Computed values

[SevenNet-0 (machine-learned potential)] Mn1 P1 Sr1 [P4/nmm], substitutional Fe impurity at the Mn site, 1 in 8: substitution energy = 0.11 eV
[r²SCAN0] calcium pyroniobate [Fd3̄m], substitutional Te impurity at the Ca site, 1 in 8: theoretical energy gap between occupied and unoccupied states = 2.192 eV, cell spin magnetic moment = 2 μ_B, maximum spin magnetic moment on a single atom = 0.585 μ_B
[PBEsol] Co3 Fe5 Pd2 [P4/mmm], (101) face, 5.4 Å film: surface energy σ = 2.53 J/m^2
[PBEsol] ZrPdSb [Pnma], neutral Pd-on-Zr antisite, 24-atom cell: N(E) within ~0.4 eV of E_F = 0.480 states/eV per atom
[mBEEF] Ca2NiCu [R3m], (11-20) surface, 6.1 Å film (remark: doubtful: it includes the strain energy of another functional's geometry): surface energy σ = 0.83 J/m^2
[r²SCAN] MgLaPd2Ge2 [P-3m1], (10-10) surface, 7.5 Å film: theoretical E_gap = 0.00 eV
[PBEsol] Cd4 Se5 Sn1 [C2/m]: N(E) within ~0.4 eV of E_F = 0.129 states/eV per atom
[PET-OMAD-S (machine-learned potential)] Mg1 Y2 [Cmcm]: formation energy = -0.06 eV atom⁻¹
[LDA] Hg1 S2 Te3 Zn4 [Cm], (010) face, 6.2 Å film: theoretical smallest direct gap = 1.847 eV
[PBEsol] LiLaGe2 [Pnma], (001) surface, 5.4 Å film: surface energy σ = 1.01 J/m^2
[PBEsol+D3(BJ)] Sb2S2Te [R3m]: hole effective mass m_h* harmonically averaged over directions = 0.284 m0
[r²SCAN] Hf1 Si2 Ta2 Zr1 [I4mm], (100) face, 5.7 Å film: workfunction = 3.95 eV
[optPBE-vdW] ScAl4N5 [I-4m2]: theoretical maximum gap around the Fermi energy = 2.722 eV, theoretical energy gap between occupied and unoccupied states = 2.722 eV; vs experimental value: Sc0.20Al0.80N (wurtzite, P63mc): band gap = 5.4 eV (film, optical absorption)
[r²SCAN] CuSnBiSe3 [P21/m], neutral Bi vacancy, 24-atom cell: mean outward NN displacement Δr around the defect = 0.145 Å, max. displacement of host atoms = 1.250 Å
[PBEsol] K2 Mg1 S3 Se1 Zr1 [Pm]: volume per atom = 23.3 Å³/atom
[r²SCAN+D4] cadmium silicon arsenide [P4̄m2], substitutional In impurity at the Si site, 1 in 8: N(E) within ~0.4 eV of E_F = 0.247 states/eV per atom